Simulation summary

DFT (r2SCAN) gives Ca2SnPF3 (P63mc) an E_f of -2.9 eV atom⁻¹.
r2SCAN+rVV10 predicts that triclinic BiMg3O5 (P-1, #2) has a mass per unit volume of 6.06 g/cm^3, a ΔE vs. competing phases of 47 meV atom⁻¹ and a cohesive energy of the solid of 4.83 eV atom⁻¹.
DFT (r2SCAN) predicts that tetragonal Al2VO4 (I-42d, #122) (gap: HSE06, wavelength: 589, thickness: 500) has a theoretical Kane energy EP of the lowest direct interband transition of 0.01 eV.
DFT (r2SCAN) predicts that hexagonal MnRhP (P-62m, #189) has a net magnetization of 0.0 μB/atom. Measurements on it find a saturation moment per atom of 1 μB (4.2 K, magnetization).